Crystal, Symmetry, Case, Method, Remark, Result, experiment
ordered ScSe0.5S0.5, "P6_3/mmc, no. 194", "chlorine substituting for selenium, 1 out of 8", HSE06 hybrid DFT, -, DOS near EF (about ±0.4 eV) 0.332 states/eV per atom, -
Pd3Ge, I4/mcm, "Ag substituting for Pd (13-fold site), 1 in 24", MS-PBEl, -, DOS near EF (about ±0.4 eV) 0.298 states/eV per atom, -
Ru11MnLa6Sb12, "Cmm2, no. 35", -, r²SCAN+rVV10, -, DOS near EF (about ±0.4 eV) 0.579 states/eV per atom; spin polarization around the Fermi energy -6.23 %; largest atomic spin magnetic moment 3.752 μB, -
Mn3Ge, "Pm-3m, no. 221", -, HISS, -, DOS near EF (about ±0.4 eV) 0.490 states/eV per atom; spin polarization around the Fermi energy -27.53 %; largest atomic spin magnetic moment 3.484 μB, "Mn3Ge (P63/mmc): ordered moment = 2.2 μB (for Mn, give or take 0.1, at 10 K, by polarised neutron diffraction, on a single crystal)"
La2Pd4InAl3, C222, "neutral Al-on-La antisite, 30-atom cell", DFT (PBEsol), -, DOS near EF (about ±0.4 eV) 0.610 states/eV per atom, -
Cu4PtMg, "F-43m, no. 216", "indium substituting for magnesium, 1 out of 4", DFT (PBEsol), -, DOS near EF (about ±0.4 eV) 0.370 states/eV per atom, -
Sr2MgZn, R3m, "Ca substituting for Mg, 1 in 7", rev-vdW-DF2, -, DOS near EF (about ±0.4 eV) 0.945 states/eV per atom, -
AlMoW2, "Ama2, no. 40", -, r2SCAN meta-GGA, -, DOS near EF (about ±0.4 eV) 0.378 states/eV per atom, -
Ag3Mg4, "R-3, no. 148", "neutral silver-on-magnesium antisite (next to 6 Ag and 2 Mg), calculated in a cell of 28 atoms", OFR2, doubtful, DOS near EF (about ±0.4 eV) 0.312 states/eV per atom, -
PtFe3, "R-3m, no. 166", -, r2SCAN meta-GGA, -, DOS near EF (about ±0.4 eV) 0.579 states/eV per atom; spin polarization around the Fermi energy -50.56 %; largest atomic spin magnetic moment 3.025 μB, PtFe3 (Pm-3m): ordered moment = 2.7 μB (for Fe)
Ti3VRh4, I4/mmm, -, DFT (PBEsol), -, DOS near EF (about ±0.4 eV) 1.135 states/eV per atom; spin polarization around the Fermi energy 10.14 %; largest atomic spin magnetic moment 1.055 μB, -
Zn4Cu7Ni, "P-1, no. 2", -, r²SCAN+rVV10, -, DOS near EF (about ±0.4 eV) 0.319 states/eV per atom, -
FeRu2HfC, "P4/mmm, no. 123", "neutral missing hafnium atom, calculated in a cell of 30 atoms", DFT (PBEsol), -, DOS near EF (about ±0.4 eV) 0.767 states/eV per atom; spin polarization around the Fermi energy -20.07 %; total spin magnetic moment of the cell 2.452 μB; largest atomic spin magnetic moment 0.575 μB, -
AlB2-type TiB2, "P6/mmm, no. 191", -, WC, -, DOS near EF (about ±0.4 eV) 0.138 states/eV per atom, -
MoVC, "Pca2_1, no. 29", "sulfur substituting for carbon, 1 out of 8", DFT (PBEsol), -, DOS near EF (about ±0.4 eV) 0.625 states/eV per atom, -
ZnHf3O, "Cmcm, no. 63", -, r2SCAN meta-GGA, -, DOS near EF (about ±0.4 eV) 0.543 states/eV per atom, -
SnAg2La, "P6_3/mmc, no. 194", -, HSE06 hybrid DFT, -, DOS near EF (about ±0.4 eV) 0.526 states/eV per atom, -
Chevrel-phase Mo6US8, -, "chlorine substituting for sulfur (3-fold site), with 6.25% chlorine", SOGGA, -, DOS near EF (about ±0.4 eV) 0.470 states/eV per atom; spin polarization around the Fermi energy 86.41 %; total spin magnetic moment of the cell 5 μB; largest atomic spin magnetic moment 2.409 μB, -
Pt5SSe5Te4, "P3m1, no. 156", -, r²SCAN+D3(BJ)-ATM, -, DOS near EF (about ±0.4 eV) 0.294 states/eV per atom, -
Ti2ZrN4, "Cmcm, no. 63", "tantalum substituting for titanium, 1 out of 12", optB88-vdW, -, DOS near EF (about ±0.4 eV) 0.082 states/eV per atom, -
Sn5Cu2AgAu4, "P3m1, no. 156", "neutral missing gold atom (site 4 of 4), calculated in a cell of 36 atoms", r²SCAN+SOC, -, DOS near EF (about ±0.4 eV) 0.374 states/eV per atom, -
Pt2TiS2Se4, "P-3m1, no. 164", "neutral selenium-on-sulfur antisite, calculated in a cell of 36 atoms", HSE06+D3(BJ), -, DOS near EF (about ±0.4 eV) 0.176 states/eV per atom, -
Zr5InPb3, P63/mcm, "Sc substituting for Zr (7-fold site), 1 in 20", HSE06 hybrid DFT, -, DOS near EF (about ±0.4 eV) 0.545 states/eV per atom, -
FeAl19Ag4Ti8, "I4/mmm, no. 139", -, r2SCAN meta-GGA, -, DOS near EF (about ±0.4 eV) 0.422 states/eV per atom; spin polarization around the Fermi energy -2.77 %; largest atomic spin magnetic moment 2.652 μB, -
NpOSe, P4/nmm, "Cl substituting for Se, 1 in 8", LDA+U, doubtful, DOS near EF (about ±0.4 eV) 0.299 states/eV per atom; spin polarization around the Fermi energy 57.79 %, -
LaPtAuGa2, Cmme, "Ni substituting for Pt, 1 in 6", r2SCAN meta-GGA, -, DOS near EF (about ±0.4 eV) 0.555 states/eV per atom, -
1T-NbS2, -, "selenium substituting for sulfur, 1 out of 18", optB88-vdW, -, DOS near EF (about ±0.4 eV) 0.538 states/eV per atom, -
MoNbS2Se2, "C2/m, no. 12", -, DFT-LDA, -, DOS near EF (about ±0.4 eV) 0.557 states/eV per atom, -
PdNi4Co5Fe2, "C2/m, no. 12", -, HSE06 hybrid DFT, "doubtful: the cells may be in different spin or electronic states, so their differences needn't come from the stated change", DOS near EF (about ±0.4 eV) 0.277 states/eV per atom; spin polarization around the Fermi energy -24.18 %, -
GaPtSr, "P6_3/mmc, no. 194", "mercury substituting for gallium, 1 out of 8", DFT-LDA, -, DOS near EF (about ±0.4 eV) 0.538 states/eV per atom, -
Au4MgBa2Si3, "P-4m2, no. 115", "neutral interstitial nitrogen, calculated in a cell of 40 atoms", r2SCAN meta-GGA, -, DOS near EF (about ±0.4 eV) 0.359 states/eV per atom, -
SnZn2Sc2, "P4/mbm, no. 127", "neutral missing tin atom, calculated in a cell of 30 atoms", HSE06 hybrid DFT, -, DOS near EF (about ±0.4 eV) 0.406 states/eV per atom, -